DFT results

CuRuBr₆ in C2/m by r2SCAN+D3(BJ) -> volume 27.1 Å³ per atom
CaLa₄N₄ in I4/m by DFT-PBEsol -> volume 19.7 Å³ per atom
W₂Mo₅ in I4/mmm by PET-MAD-S 1.6 (machine-learned potential) -> volume 15.9 Å³ per atom
yttrium sesquioxide (Y₂O₃) in R3̄c by DFT-PBEsol -> volume 14.3 Å³ per atom [experiment: Y2O3 (Ia-3): volume 14.87 Å³/atom (diffraction)]